Computed values

When Ta2CrMn2Re (space group #12) is calculated with PBEsol, the compression modulus is 263 GPa.

When AuTaF6 (space group #132) is calculated with PBEsol, the E_f is -2.43 eV atom⁻¹.

We ran WC on Ba2CaGaO (space group P4/mmm) and found that its V/N is 28.0 Å^3/atom.

When BiInO3 (space group #62) is calculated with r²SCAN, the εs is 61.2. In experiments on BiInO3 (Pnma), the static permittivity is 45 (film, impedance analyser).

When Mg2HgZnSe4 (space group #121) is calculated with PBEsol, the harmonic mean of the directional hole effective masses is 0.279 m_e, the Voigt–Reuss–Hill shear modulus is 17.18 GPa, the Hill Young's modulus EH is 46.44 GPa, the elastic modulus C11 is 66.38 GPa and the elastic modulus C12 is 46.44 GPa.

When Ca3Sn (space group #221) is calculated with PBEsol, the V/N is 30.2 Å^3/atom.

We ran HISS+SOC on ScHfAu2 (space group #139) (in the ScHfIr2 lattice) and found that its mean density of states in a window of roughly ±0.2 eV centred on EF is 0.592 states/eV per atom and its average Fermi velocity is 5.526 10⁵ m/s.

When BeAg2TiSe4 (space group #82) is calculated with PET-OMat-S (machine-learned potential) (remark: without LO-TO splitting), the highest Γ-point phonon frequency is 423 cm⁻¹.

When SrPd4O8 (space group #166) is calculated with MACE-MPA-0 (machine-learned potential), the lowest q = 0 optical phonon frequency ν_opt (minus sign if imaginary) is 75.92 cm⁻¹.

We ran AM05 on HfScB4 (space group #191) and found that its calculated electronic band gap is 0.00 eV.

We ran r²SCAN on CsAgHfF6 (space group P312) and found that its E_f is -3.22 eV atom⁻¹.

We ran AM05 on Ca3MgAg2 (space group #123) and found that its mean density of states in a window of roughly ±0.4 eV centred on EF is 0.733 states/eV per atom.

We ran r²SCAN on Cs2Rb2BeAs2 (space group #166) and found that its electron effective mass m* is 0.30 m_e.

We ran LMBJ on Sn2O3 (space group #12) (+1% (001) biaxial strain) and found that its calculated electronic band gap is 2.11 eV.

When LiSr2PO (space group #123) is calculated with r²SCAN, the calculated electronic band gap is 0.37 eV.

We ran MEAM (force field) on V5Pd (space group Cmmm) (-2.25% uniaxial strain along [001]) (remark: doubtful: it relaxed to a cell whose proportions differ from the given one's by over 8%) and found that its V/N is 14.1 Å^3/atom.